Calculated properties

* CuInSe2, doped with 10^15 cm⁻³ Na, grown at 350 °C with anion share 1 and copper share 1: r2SCAN log10 of the holes per cm³ 21.05, log10 of the compensating charge per cm³ 17.86, supersaturation -0.321 eV
* Ge2La2Mg (P4/mbm, #127), (201) surface plane: r2SCAN work function 3.29 eV
* KN2Ta (P4/nmm, #129): r2SCAN+rVV10 formation energy -1.05 eV/atom
* CaNi2Si2 (I4/mmm, #139), (103) surface plane, no spin: r2SCAN surface energy 1.28 J/m2
* GaNb5Sn3 (P63/mcm, #193): r2SCAN net magnetic moment 0.00 μB/atom
* LaLuO3 (R3c, #161), (11-26) surface plane: r2SCAN surface energy 1.39 J/m2
* As10Bi3Ni11 (R-3m, #166), (0001) surface plane: RPBE adsorption energy of OH by RPBE 0.44 eV
* Cu3PaS4 (P-43m): r2SCAN+rVV10 density 5.04 g/cm³, energy above competing phases 428 meV/atom, cohesive energy 4.45 eV/atom
* SnS with 50% SnSe, doped with 10^17 cm⁻³ Na, grown at 625 °C with anion share 1: r2SCAN log10 of the holes per cm³ 20.28, log10 of the compensating charge per cm³ 14.62, log10 of the solubility per cm³ 20.61, supersaturation -0.762 eV
* IrPtBe2 (Fm-3m), (210) surface: PBE surface energy 2.57 J/m2
* crystal of AlSb grown at anion share 0.5 and a temperature of 680 °C, with zinc doping of 10^18.7 per cm³: r2SCAN log10 of the holes per cm³ 18.70, log10 of the compensating charge per cm³ 12.58, supersaturation -0.640 eV
* CsScTe2 (R-3m, #166): r2SCAN+rVV10 net magnetic moment 0.00 μB/atom
* Ba2O5Sc2 (Ima2, #46), compare: mixture: RPBE volume in RPBE 17.11 Å³ per atom, formation energy in RPBE -2.965 eV per atom
* spinel Al2MgS4, ion: Mn2+: a hybrid's calculation of manganese's light (HSE06 ΔSCF on r2SCAN+U's structure, scaled to measurement) energy of Mn²⁺'s emission 2.10 eV
* LiBe4AlN4 (C2/m): r2SCAN calculated band gap 4.77 eV
* AuGaO2 (P63/mmc): r2SCAN+rVV10 density 10.42 g/cm³, energy above competing phases 3 meV/atom, cohesive energy 4.51 eV/atom
* CsHSeSi (P21/m, #11), (11-1) surface plane: r2SCAN+rVV10 surface energy 0.31 J/m2
* Ba2ThC6 (C2/m): r2SCAN+rVV10 volume 19.4 Å³/atom
* ZrO2: monoclinic ZrO2 with 2 N and 3 H added, in charge state +1, structure e28dae: PBEsol energy from the start 0.23 eV
* Li2MoN2 (P63/mmc, #194): PET-OMat, on slabs that it relaxed and DFT didn't mean surface energy of the equilibrium shape, from slabs that a learned potential alone relaxed 0.19 J/m², share of the equilibrium shape on its main form of face, from slabs that a learned potential alone relaxed 91 %, flatness of the equilibrium shape, from slabs that a learned potential alone relaxed 18.12, elongation of the equilibrium shape, from slabs that a learned potential alone relaxed 1, sphericity of the equilibrium shape, from slabs that a learned potential alone relaxed 0.32
* LuO4Ta (I41/a, #88), (001) surface plane, against: SiC: r2SCAN semilocal ionisation energy 7.97 eV, semilocal electron affinity 3.09 eV
* crystal of SnSe grown at anion share 1 and a temperature of 610 °C, with sodium doping of 10^17.4 per cm³: r2SCAN (remark: in holes, at the solubility limit) log10 of the doping limit per cm³ 20.56
* Cs2BaNb2O7 (C2/m): r2SCAN density 5.81 g/cm³, energy above competing phases -6 meV/atom, cohesive energy 5.85 eV/atom
* ThOS (P4/nmm), (100) surface: HSE06, with the vacuum from r2SCAN+rVV10 ionisation energy by HSE06 5.04 eV, electron affinity by HSE06 3.03 eV
* Al4Nb20OSn12 (P-62m, #189), no spin: r2SCAN volume 18.4 Å³/atom
* NaZnP (P4/nmm): HSE06 calculated least direct gap 1.78 eV
* HfPd (Pmma, #51), (100) surface plane: r2SCAN+rVV10 surface energy 2.06 J/m2
* 400 °C-annealed InAs with a GaAs content of 47% and zinc doping of 10^16.1 cm⁻³ (growth conditions: 750 °C, anion share 0.2, 10^−1 bar hydrogen): HSE (33% exact exchange) defect energies with PBEsol corrections in mass action (remark: an upper limit) log10 of the compensating charge per cm³ 12
* La2S2Te (P-3m1, #164): r2SCAN+rVV10 volume 30.1 Å³/atom
* La2SbO2 (I4/mmm), (101) surface: r2SCAN+rVV10 surface energy 0.87 J/m2
* Ge2ScY (Pmmn, #59): r2SCAN density 5.53 g/cm³, energy above competing phases 27 meV/atom, cohesive energy 4.89 eV/atom, states at Fermi level 0.47 per eV per atom
* As2O6Sr (P-31m, #162): rev-vdW-DF2 volume 12.7 Å³/atom